Calculated properties

## MgPtGa3 (space group I4mm)
PBEsol results
calculated band gap: 0.00 eV

## SrRuSi3 (space group I4mm), on the lattice of SrRuGe3
HSE06 results
calculated band gap: 0.00 eV

## AlCo3W2 (space group No. 65)
HSE06 results
calculated band gap: 0.00 eV

## In5Ga2P3As4 (space group R3m)
HSE06 results
calculated band gap: 0.46 eV

## MgTeO4 (space group No. 82)
HISS results
calculated band gap: 6.26 eV

## InCsCl2 (space group No. 15)
HSE06 results
calculated band gap: 3.23 eV

## Cd5SeTe4 (space group No. 160)
PBEsol results
calculated band gap: 0.35 eV
observed: Cd5SeTe4 (alloy, F-43m): band gap = 1.43 eV (photoluminescence)

## Zn2PS4 (space group No. 121), at the lattice parameters of Cu2PS4
HSE06 results
calculated band gap: 0.00 eV

## MgZn2O3 (space group I-4m2)
HSE06 results
calculated band gap: 3.17 eV
observed: MgZn2O3 (alloy, P63mc): band gap = 3.99 eV (film, optical transmission)

## GaAl3N4 (space group P3m1)
mBJ results
calculated band gap: 4.41 eV
observed: GaAl3N4 (alloy, P63mc): band gap = 5.2 eV (film, doped, 295 K, photoluminescence)

## SrBa2O3 (space group No. 63), at p = 6 GPa
DD-RSH-CAM results
calculated band gap: 5.22 eV

## AuSr2As (space group No. 225)
B1WC results
calculated band gap: 0.98 eV

## gamma-InSe (space group No. 160)
r²SCAN+D3(BJ) results
calculated band gap: 0.83 eV
observed: band gap = 1.32 eV (rhombohedral, indirect)

## In2GaAl3As6 (space group C222)
evGW@r²SCAN results
calculated band gap: 1.84 eV

## AlScBi2O6 (space group No. 148)
HSE06 results
calculated band gap: 3.83 eV

## CaBa3S4 (space group No. 65)
RS-DDH results
calculated band gap: 3.60 eV